Mg6ZnHg3S2Te8 (space group Cm, #8)
functional: hybrid DFT (HSE06)
remark: doubtful: it includes the strain energy of another functional's geometry
formation energy referenced to the R3m phases of Mg3Zn2STe4 and Mg3Hg2STe4: 1.184 meV per atom

BaCoTe2O8 (space group C2/m, #12)
functional: DFT-PBEsol
magnetization M: 0.25 Bohr magnetons per atom

BaPb3, (0001) film, about 14 Å thick, with Sn for the outermost Pb
functional: DFT-PBEsol
remark: doubtful
electronic DOS in a window of about ±0.2 eV centered on the Fermi energy: 0.534 states/eV per atom

In8P5As3 (space group P3m1, #156), silicon-on-phosphorus substitution (Si_P) (site 5 of 5), 1-in-15 replacement
functional: hybrid DFT (HSE06)
substitutional energy: 2.05 eV

Ag4SnSe5 (space group I4/m, #87), neutral missing silver atom (v_Ag), calculated in a cell of 40 atoms
functional: hybrid DFT (HSE06)
electronic DOS in a window of about ±0.4 eV centered on the Fermi energy: 0.360 states/eV per atom

HfNb2Si2, (100)-oriented film, ~10 Å thick, indexed on the ordered crystal's axes
functional: DFT-PBEsol
work function Φ: 4.21 eV

AgCu2SbTe4 (space group I-42m, #121), neutral missing silver atom (v_Ag), 40-atom supercell, elemental reference states
functional: MACE-MPA-0 (machine-learned potential)
formation energy E_f: 0.55 eV

Ba2WInO6 (space group Fm-3m, #225), calcium-on-barium substitution (Ca_Ba), 1-in-8 replacement
functional: hybrid DFT (HSE06)
remark: doubtful: the cells may be in different spin or electronic states, so their differences needn't come from the stated change
electronic DOS in a window of about ±0.4 eV centered on the Fermi energy: 0.495 states/eV per atom

GaAlAsSb (space group Pmc2_1, #26), (010) slab, 7.2 Å slab
functional: DFT (r2SCAN)
valence band maximum below the vacuum level: 4.81 eV

Cu3Al (space group P3m1, #156), (11-20) slab, 5.3 Å slab
functional: HISS
electronic DOS in a window of about ±0.2 eV centered on the Fermi energy: 0.315 states/eV per atom

CuAl4 (space group R-3m, #166), (10-11) slab, 4.9 Å slab
functional: DFT (r2SCAN)
specific surface energy: 0.99 J/m2

Cs2NiBrCl5 (space group I4mm), I substituting for Cl (site 1 of 2), 20% I
functional: LAK
absorption edge at α = 10 μm⁻¹: 1.461 eV
refractive index at 193 nm: 1.829
extinction coefficient k at 193 nm: 0.064

RhPt2Ge4 (space group C2/m, #12), (010) slab, 8.4 Å slab
functional: DFT (r2SCAN)
work function Φ: 4.53 eV

RhAsS (space group Pmn21)
functional: HISS
computed direct band gap: 2.237 eV

RbH (rubidium hydride) (space group Pm-3m, #221), neutral missing rubidium atom (v_Rb), supercell size: 32 atoms, chemical potential limit: Rb-rich
functional: DFT-PBEsol
formation energy E_f: 1.88 eV

Pt2AgAuGa4 (space group Pm, #6)
functional: r2SCAN+SOC
computed E_gap: 0.00 eV

CaRhP (space group P213), C substituting for P, 1 in 8
functional: DFT (r2SCAN)
lattice parameter a: 6.094 Å
average distance from the dopant site to its 3 nearest neighbors: 1.944 Å
volume change per atom: -3.534 %

MnPd3Al4 (space group P4/mmm), (110) surface, 10.5 Å film
functional: HSE12
computed E_gap: 0.00 eV

TiCoNiCu (space group P4mm), (110) surface, 4.2 Å film
functional: mBEEF
remark: doubtful
work function Φ: 4.33 eV

BaMgGe (space group P4/nmm)
functional: DFT-PBEsol
elastic tensor component C33: 56.22 GPa
elastic tensor component C44: 18.89 GPa
VRH Poisson's ratio: 0.222
longitudinal sound velocity v_l (polycrystalline): 3.818 km/s
transverse wave speed c_T in a polycrystalline solid: 2.283 km/s
elastic-constant Debye temperature T_D: 248.4 K

CoGe2 (cobalt digermanide) (space group C2/m, #12), (100) slab, 10.8 Å slab
functional: hybrid DFT (HSE06)
remark: doubtful: it includes the strain energy of another functional's geometry
specific surface energy: 1.18 J/m2

Co3PdNi2 (space group P4/mmm, #123), (110) slab, 5.3 Å slab
functional: HISS
remark: doubtful: the cells may be in different spin or electronic states, so their differences needn't come from the stated change
magnetization M: 1.46 Bohr magnetons per atom

Zn2In3AlO8 (space group R-3m, #166), neutral missing oxygen atom (v_O) (next to 3 In and 1 Zn), calculated in a cell of 28 atoms
functional: hybrid DFT (HSE06)
mean outward relaxation of the nearest neighbours around the defect: -0.076 Å
displacement d_max of the most displaced host atom: 0.086 Å

gamma-TaNO, (001) slab, 6.4 Å slab
functional: optB88-vdW
computed E_gap: 1.91 eV
expt.: bulk TaNO (C2/m): band gap = 2.03 eV (powder, optical)